GGA-PBEsol gives LaRhPdGa2 (P4/nmm, tetragonal) a V/N of 18.7 Å³/atom.
HSE06 gives a neutral La vacancy in LaRhAl5 (P4/mmm) (28-atom cell, from the pure elements) (remark: doubtful: it includes the strain energy of another functional's geometry) a defect formation enthalpy ΔH_f of 3.63 eV.
LDA predicts that an antimony substitutional on nitrogen (site 1 of 6) in Sc4InAlN6 (Pmm2, orthorhombic) (1 in 24) (remark: doubtful: it includes the strain energy of another functional's geometry) has a substitutional energy of 8.15 eV.
GW (G0W0 from r²SCAN) gives TlTaF6 (R-3m) a calculated widest band gap in the vicinity of the Fermi level of 8.788 eV and a calculated HOMO-LUMO gap of 8.788 eV.
r²SCAN predicts that a gold substitutional on indium in Pd3In (Pm-3m, cubic) (1 in 8) has a unit-cell edge length a of 4.000 Å, a mean dopant-site bond length (CN = 12) of 2.830 Å and a relative change in mean atomic volume of -0.379 %.
HSE06 gives a lead substitutional on sodium (site 3 of 3) in Na3InCl6 (R3, rhombohedral) (1 in 9) a calculated widest band gap in the vicinity of the Fermi level of 2.473 eV, a calculated HOMO-LUMO gap of 1.227 eV, a net spin magnetisation per cell of 1 μB and a maximum spin magnetic moment on a single atom of 0.452 μB.
GGA-PBEsol predicts that a neutral C interstitial in Ti6PtIn (Pm-3) (32-atom cell, from the pure elements) has a defect formation enthalpy ΔH_f of 0.77 eV.
r²SCAN+SOC gives a RbLi2F3(100) slab (Immm, orthorhombic) (7.7 Å film) an IP of 7.19 eV.
HSE06 gives a Ba3Ge4(010) slab (Immm, orthorhombic) (5.0 Å film) a workfunction of 2.43 eV.
r²SCAN+rVV10 gives Pb3Sn2SSe4 (I4/mmm) a formation enthalpy of -0.58 eV per atom.
GGA-PBEsol gives ZrTa3Ga2 (Fmm2, orthorhombic) a V/N of 17.2 Å³/atom.
PBEsol+D3(BJ) gives a sheet of AuI (C2/m, monoclinic) (1 layer) an energy of cleavage of 0.40 J m⁻².
LDA predicts that a cobalt substitutional on titanium (7-fold site) in Ti5Te4 (I4/m, tetragonal) (1 in 15) (remark: doubtful: it includes the strain energy of another functional's geometry) has a substitutional energy of 1.58 eV.
HSE06 gives the (11-20) surface of Cu7Al (R-3m) (5.2 Å film) a workfunction of 4.15 eV.
LDA predicts that a selenium substitutional on tellurium (next to 3 Sb) in BiSb3Te3 (C2/m, monoclinic) (1 in 18) has a calculated HOMO-LUMO gap of 0.000 eV.
LDA predicts that an oxygen substitutional on nitrogen in anti-rutile Ti2N (1 in 8) has a mean density of states in a window of roughly ±0.4 eV centred on E_F of 0.530 states/eV per atom.
HSE06 predicts that a Sn2GeSi(100) slab (Ama2, orthorhombic) (8.5 Å film, hydrogen-capped) (remark: doubtful: it includes the strain energy of another functional's geometry) has an excess energy per unit surface area vs. the bulk and free H2 molecules of 0.156 J m⁻².
MACE-MPA-0+D3(BJ) (machine-learned potential) gives a SrSO3(010) slab (P21/m, monoclinic) (5.3 Å film) a surface formation energy of 0.73 J m⁻².
HSE06 predicts that a neutral aluminum antisite on the sodium site in NaAlH4 (I41/a, tetragonal) (60-atom cell, from the pure elements) (remark: doubtful: it includes the strain energy of another functional's geometry) has a defect formation enthalpy ΔH_f of 3.02 eV.
HSE03 predicts that a LuWO4(010) slab (P2/c, monoclinic) (16.4 Å film) has a workfunction of 3.52 eV.
As measured, KI (Fm-3m) has a volume of 44.09 Å³/atom (diffraction). r²SCAN predicts that B1 KI has a V/N of 44.6 Å³/atom.
r²SCAN gives AgCuAu2Sn2 (Cmme, orthorhombic) a V/N of 19.3 Å³/atom.
HSE06 predicts that a (101) film of LaOBr (about 14 Å thick, with Y for the outermost La) has a calculated VBM–CBM gap of 4.40 eV.
HSE06 predicts that the (100) surface of Ti2Ga5 (P4/mbm) (18.1 Å film) has a mean density of states in a window of roughly ±0.2 eV centred on E_F of 0.502 states/eV per atom.
r²SCAN gives a neutral palladium vacancy defect in CaCoPdGe2 (I-4m2, tetragonal) (25-atom cell) a mean density of states in a window of roughly ±0.4 eV centred on E_F of 0.509 states/eV per atom, a spin polarization near the Fermi level of -3.95 %, a net spin magnetisation per cell of 4.733 μB and a maximum spin magnetic moment on a single atom of 1.308 μB.
GGA-PBEsol predicts that Heusler MnCo2Sb (Fm-3m) has a V/N of 13.0 Å³/atom.
r²SCAN+D3(BJ) gives a SnGe3(010) slab (Imm2, orthorhombic) (13.7 Å film, hydrogen-capped) a mean density of states in a window of roughly ±0.2 eV centred on E_F of 0.021 states/eV per atom.
HSE12 gives the (0001) surface of Ru4Rh3 (P63/m) (6.4 Å film) a mean density of states in a window of roughly ±0.2 eV centred on E_F of 0.955 states/eV per atom.
PET-OMAD-S (machine-learned potential) predicts that Sc substituting for Hf (6-fold site) in Hf2Ir (Fd-3m) (1 in 16) has a substitutional energy of -0.05 eV.
HSE06 gives a Cs2AuH5(100) slab (I4mm, tetragonal) (12.4 Å film) a conduction band minimum below the vacuum level of 1.21 eV.
HSE06 predicts that a neutral cesium vacancy defect (8-fold site) in Cs2PSe5 (P-1, triclinic) (32-atom cell, from the pure elements) (remark: doubtful: it includes the strain energy of another functional's geometry) has a defect formation enthalpy ΔH_f of 3.96 eV.
PBEsol+SOC predicts that the (101) surface of MnCo5 (P4/mmm) (4.7 Å film) has a total magnetic moment per atom of 2.04 Bohr magnetons per atom.